Within PBE, the (100) surface of NbW in Cmmm, no. 65 (slab thickness = 6.4 Å) (remark: doubtful: it includes the strain energy of another functional's geometry) is found to have a surface energy of 3.43 J/m². As measured, SiC (F-43m) has a Debye temperature of 1200 K (3C). 3C-SiC in F-43m was studied in WC, where its elastic Debye temperature equals 1153 K. Within MACE-MPA-0 (machine-learned potential), the (010) surface of Y2HfGeO7 in Cm, no. 8 (slab thickness = 4.6 Å) is found to have a surface energy of 1.33 J/m². The (100) surface of Sc2GaN3 in Cmc21, no. 36 (slab thickness = 5.4 Å) was studied in HSE06, where its electron affinity equals 1.78 eV. Within r2SCAN, ordered BiOI0.25Br0.75 in Pm, no. 6 is found to have a static permittivity of 26.9. ordered Sn0.5Ge0.5 in R-3m, no. 166 was studied in PBE+D3 (remark: doubtful), where its density of states within about 0.2 eV of the Fermi level equals 0.042 states/eV per atom. Within MACE-MPA-0 (machine-learned potential), Co2CSe in Pmn21, no. 31 is found to have a bulk modulus of 113 GPa. PtPdSi2 in Pmc21, no. 26 was studied in WC, where its density of states within about 0.2 eV of the Fermi level equals 0.246 states/eV per atom. A Sb_Bi center in CaMg2Bi2 in P-3m1, no. 164 (site fraction 1/12) was studied in PBEsol, where its substitution energy equals -0.35 eV. Within PBE, the (11-20) surface of HfTiTaN3 in P3m1, no. 156 (slab thickness = 6.1 Å) (remark: doubtful: it includes the strain energy of another functional's geometry) is found to have a surface energy of 2.59 J/m². Within PET-OMat-S (machine-learned potential), ordered Mg2CdPI0.5Cl2.5 in I4/mmm, no. 139 is found to have an energy of formation of -1.12 eV per atom. Within PBE+D3(BJ), a sheet of Ti2N2ClBr in Pmm2 (2 layers) (remark: doubtful) is found to have an ionization potential of 5.74 eV. When GeSe (Pnma) is measured, the electron affinity is 4.27 eV (ionisation energy less the band gap). A 2D sheet of orthorhombic germanium selenide (1 monolayer) was studied in rev-vdW-DF2, where its electron affinity equals 3.54 eV. A 2D sheet of Y2GeI2 in R-3m, no. 166 (1 monolayer) was studied in r2SCAN+D3(BJ)+SOC (remark: doubtful: it includes the strain energy of another functional's geometry), where its energy of formation equals -1.56 eV per atom. A 2D sheet of ordered Hf0.5Zr0.5TaSe4 was studied in PET-OMat-S (machine-learned potential), where its energy of formation equals -1.05 eV per atom. Within revPBE+D3(BJ), an In_i^0 center in ordered In0.5Ga0.5S0.25Se0.75 in P3m1, no. 156 (biaxially strained by -0.5% in the (0001) plane, supercell of 32 atoms, pure-element chemical potentials) (remark: doubtful: it includes the strain energy of another functional's geometry) is found to have a defect formation energy of 1.50 eV.